Simulation summary

## rhombohedral F<sub>8</sub>HfZr<sub>3</sub> (space group R3m)
SevenNet-0+D3(BJ) (machine-learned potential) results
volume per atom: 14.4 Å3/atom

## Ta3Ru (space group Pm-3n)
DFT-LDA results
volume per atom: 16.3 Å3/atom

## rhombohedral CrPbRu<sub>2</sub> (space group R-3m)
r²SCAN results
volume per atom: 15.5 Å3/atom

## cubic CoMn<sub>2</sub>Sn (space group F-43m)
HSE results
volume per atom: 15.3 Å3/atom

## PdO2 (space group P-3m1)
rev-vdW-DF2 results
volume per atom: 11.4 Å3/atom

## Sc3Te2Se (space group P-3m1)
HSE results
volume per atom: 23.4 Å3/atom

## Ti2NbRuAl4 (space group Pmmm)
SevenNet-0 (machine-learned potential) results
remark: doubtful: it relaxed to a cell whose proportions differ from the given one's by over 8%
volume per atom: 15.8 Å3/atom

## tetragonal Si<sub>2</sub>Ti<sub>2</sub>V (space group P4/mbm)
GGA-PBEsol results
volume per atom: 14.2 Å3/atom

## tetragonal NiSiSr (space group P4/nmm)
r²SCAN results
volume per atom: 23.7 Å3/atom

## orthorhombic CPbSi<sub>4</sub> (space group Imm2), -1.2% uniaxial strain along [010]
optB88-vdW results
volume per atom: 20.1 Å3/atom

## cubic IrMnTe (space group F-43m)
optB88-vdW results
volume per atom: 20.2 Å3/atom

## β-MoB (space group Cmcm), +2.4% biaxial strain in the (100) plane
GGA-PBEsol results
volume per atom: 10.5 Å3/atom
experimental value: unstrained MoB (I41/amd): volume 10.23 Å³/atom (diffraction)

## orthorhombic B<sub>2</sub>Mo (space group Pmmn)
BEEF-vdW results
volume per atom: 9.6 Å3/atom
experimental value: B2Mo (P6/mmm): volume 8.14 Å³/atom (diffraction)

## hexagonal At<sub>2</sub>Pb (space group P6<sub>3</sub>mc), -1.2% uniaxial strain along [11-20]
r²SCAN+rVV10 results
volume per atom: 44.3 Å3/atom

## SrHfPt2 (space group Cmmm)
GGA-PBEsol results
volume per atom: 20.9 Å3/atom

## trigonal CGeSiSn (space group P3m1), at 15 GPa
GGA-PBEsol results
volume per atom: 16.3 Å3/atom